DFT results

[HISS] Al2In2PAs3 (space group Pmm2): theoretical maximum gap around the Fermi energy = 2.157 eV, theoretical energy of the lowest unoccupied state relative to the highest occupied state = 2.157 eV
[BEEF-vdW] MgVO3 (space group Cmcm), Zn substituting for V, 25% Zn: theoretical maximum gap around the Fermi energy = 1.552 eV, theoretical energy of the lowest unoccupied state relative to the highest occupied state = 0.072 eV
[DSH] Al2GaIn3Sb6 (space group P2): theoretical maximum gap around the Fermi energy = 0.943 eV, theoretical energy of the lowest unoccupied state relative to the highest occupied state = 0.943 eV
[HSE06] α-caesium tetraiodocadmate (space group P21/m), neutral I vacancy (V_I) (5-fold site), 28 atoms/cell: theoretical maximum gap around the Fermi energy = 2.675 eV, largest atomic spin magnetic moment = 0.214 μ_B
[HSEsol] Cd3MgSe2Te2 (space group Cmm2): theoretical maximum gap around the Fermi energy = 1.589 eV, theoretical energy of the lowest unoccupied state relative to the highest occupied state = 1.589 eV
[HSE06] ordered Sn0.25Ge0.75O2 (space group Pmmm): theoretical maximum gap around the Fermi energy = 3.131 eV, theoretical energy of the lowest unoccupied state relative to the highest occupied state = 3.131 eV
[r2SCAN-L] Ga3P2As (space group Pmn21): theoretical maximum gap around the Fermi energy = 1.484 eV, theoretical energy of the lowest unoccupied state relative to the highest occupied state = 1.484 eV
[AM05] Ti2CaSrN4 (space group P4mm): theoretical maximum gap around the Fermi energy = 0.716 eV, theoretical energy of the lowest unoccupied state relative to the highest occupied state = 0.716 eV
[GW (G0W0 from PBEsol)] MoWS3Se (space group Cm): theoretical maximum gap around the Fermi energy = 1.216 eV, theoretical energy of the lowest unoccupied state relative to the highest occupied state = 1.216 eV
[PBEsol+D3(BJ)] RbBrF2 (space group R-3m), Cs substituting for Rb (Cs_Rb), 25% Cs-doped: theoretical maximum gap around the Fermi energy = 2.861 eV, theoretical energy of the lowest unoccupied state relative to the highest occupied state = 2.861 eV
[HSE06] CdPb2SeTe2 (space group P-3m1), Bi substituting for Te (Bi_Te), 1 of 8 replaced: theoretical maximum gap around the Fermi energy = 0.440 eV, theoretical energy of the lowest unoccupied state relative to the highest occupied state = 0.000 eV
[SG4] LaTaN2O (space group Pmc21), P substituting for N (6-fold site), 1 in 16: theoretical maximum gap around the Fermi energy = 0.809 eV, theoretical energy of the lowest unoccupied state relative to the highest occupied state = 0.809 eV [measured: undoped LaTaN2O (perovskite): optical gap = 2.0 eV (powder, 298 K, diffuse reflectance onset)]
[r2SCAN] 2H-molybdenum(IV) selenide, Zr substituting for Mo (Zr_Mo), 1 of 8 replaced: theoretical maximum gap around the Fermi energy = 0.537 eV, theoretical energy of the lowest unoccupied state relative to the highest occupied state = 0.000 eV [measured: undoped MoSe2 (2H, P63/mmc): band gap = 1.1 eV (bulk, indirect)]
[LDA] AgCNS (space group Pnnm), Cd substituting for Ag (Cd_Ag), 1 of 8 replaced (remark: doubtful: the moment doesn't fit the electron count, so bands are partly filled on this k-mesh): theoretical maximum gap around the Fermi energy = 1.209 eV, theoretical energy of the lowest unoccupied state relative to the highest occupied state = 0.000 eV [measured: AgCNS (C2/c): band gap = 3.4 eV (powder, nanostructure, diffuse reflectance)]
[HSE06] ordered Ga0.75Al0.25P (space group P-1), neutral Al vacancy (V_Al), 32 atoms/cell (remark: doubtful: a missing or small moment may come from starting with too little spin, or none): theoretical maximum gap around the Fermi energy = 0.331 eV, theoretical energy of the lowest unoccupied state relative to the highest occupied state = 0.000 eV, net spin magnetic moment per cell = 0.000 μ_B, largest atomic spin magnetic moment = 0.000 μ_B
[rVV10] Zr2HfS4Se2 (space group P3m1): theoretical maximum gap around the Fermi energy = 0.530 eV, theoretical energy of the lowest unoccupied state relative to the highest occupied state = 0.530 eV
[evGW0@r2SCAN] indium monophosphide: theoretical maximum gap around the Fermi energy = 1.169 eV, theoretical energy of the lowest unoccupied state relative to the highest occupied state = 1.169 eV [measured: band gap = 1.35 eV (300 K)]
[HSE06+D3(BJ)] antimony sulphoiodide (space group C2/m), As substituting for S (As_S), 1 of 12 replaced: theoretical maximum gap around the Fermi energy = 1.553 eV, theoretical energy of the lowest unoccupied state relative to the highest occupied state = 0.000 eV [measured: undoped SbSI (phase not stated): optical gap = 1.92 eV (optical absorption)]
[HSE06+D3(BJ)] H3OBr (space group R3m), Cl substituting for O (Cl_O), 1 of 9 replaced: theoretical maximum gap around the Fermi energy = 5.262 eV, theoretical energy of the lowest unoccupied state relative to the highest occupied state = 0.000 eV
[HISS] Sb2Se2Te (space group R3m): theoretical maximum gap around the Fermi energy = 0.687 eV, theoretical energy of the lowest unoccupied state relative to the highest occupied state = 0.687 eV
[BEEF-vdW] CoSc7Br12 (space group R-3): theoretical maximum gap around the Fermi energy = 1.434 eV, theoretical energy of the lowest unoccupied state relative to the highest occupied state = 0.227 eV
[HISS] RhCs4O4 (space group I4/m) (remark: not the ground state): theoretical maximum gap around the Fermi energy = 2.921 eV, theoretical energy of the lowest unoccupied state relative to the highest occupied state = 2.921 eV, largest atomic spin magnetic moment = 1.650 μ_B
[HSE06] Cu2Rb3CsAs2 (space group Pm), neutral As-on-Cu antisite (As_Cu), 32 atoms/cell: theoretical maximum gap around the Fermi energy = 1.284 eV, theoretical energy of the lowest unoccupied state relative to the highest occupied state = 1.284 eV
[HSE06] ZnMgSeTe (space group R3m), Bi substituting for Se (Bi_Se), 1 of 16 replaced: theoretical maximum gap around the Fermi energy = 1.243 eV, theoretical energy of the lowest unoccupied state relative to the highest occupied state = 0.881 eV, net spin magnetic moment per cell = 1 μ_B, largest atomic spin magnetic moment = 0.282 μ_B